{"compound": "orthorhombic Cd2OFCl", "space_group": "Cmme", "method": "PBEsol", "remark": "doubtful: it includes the strain energy of another functional's geometry", "formation energy from the elements [eV per atom]": -1.31}
{"compound": "SrHCl", "space_group": "P4/nmm", "method": "HSE06@PBE", "theoretical minimum direct band gap [eV]": 5.111}
{"compound": "LiNbO3-type magnesium titanium trioxide", "observed": "MgTiO3 (R-3): Debye temperature = 687 K (from elastic constants, from the density and sound velocities measured by Liebermann); MgTiO3 (ilmenite structure, R-3): longitudinal speed of sound = 8.38 km/s (polycrystal), transverse speed of sound = 4.49 km/s (polycrystal)", "method": "SevenNet-0+D3(BJ) (machine-learned potential)", "elastic modulus C44 [GPa]": 64.09, "Hill-averaged Poisson ratio": 0.310, "aggregate compressional wave velocity VP [km s⁻¹]": 8.157, "vt (polycrystal) [km s⁻¹]": 4.283, "Debye characteristic temperature from elastic data [K]": 655.7}
{"compound": "monoclinic Mg2GaAl3O8", "space_group": "Cm", "method": "LDA", "remark": "doubtful: it includes the strain energy of another functional's geometry", "formation energy from the elements [eV per atom]": -2.92}
{"compound": "hexagonal HfZrN2", "space_group": "P-6m2", "system": "uniaxially strained by -1% along [0001]", "method": "PET-MAD-S 1.6 (machine-learned potential)", "energy difference ΔE with respect to the unstrained lattice [meV atom⁻¹]": 1.636, "axial stress under uniaxial loading (tensile positive) [GPa]": -4.627}
{"compound": "hexagonal HfTaFe4", "space_group": "P6_3mc", "method": "PBEsol", "near-Fermi-level density of states (DOS, window half-width ≈ 0.4 eV) [states/eV per atom]": 1.134, "near-EF spin polarization [%]": -10.54, "largest single-site spin moment (m_max) [μ_B]": 1.641}
{"compound": "hexagonal W2GeSi", "space_group": "P-6m2", "method": "revPBE", "near-Fermi-level density of states (DOS, window half-width ≈ 0.2 eV) [states/eV per atom]": 0.338, "average vF [10⁵ m/s]": 4.500}
{"compound": "tetragonal KMgSb", "space_group": "P4/nmm", "observed": "volume = 31.65 Å³/atom (diffraction)", "method": "PBEsol", "volume per atom [Å³ per atom]": 31.3}
{"compound": "rhombohedral Cd2TiSnO6", "space_group": "R3", "system": "biaxially strained by +1% in the (0001) plane", "method": "HSE06", "theoretical minimum direct band gap [eV]": 3.853}
{"compound": "orthorhombic GeMoN2F4", "space_group": "Amm2", "method": "PET-MAD-S 1.6+D3(BJ) (machine-learned potential)", "remark": "without LO-TO splitting", "highest phonon wavenumber at q = 0 (without LO–TO splitting) [cm-1]": 1211}
{"compound": "trigonal LuYAl2O6", "space_group": "P-3m1", "method": "SevenNet-0 (machine-learned potential)", "bulk modulus K [GPa]": 176}
{"compound": "TiSiN2O", "space_group": "Cc", "system": "-1.2% biaxial strain in the (010) plane", "method": "r2SCAN", "volume per atom [Å³ per atom]": 13.9}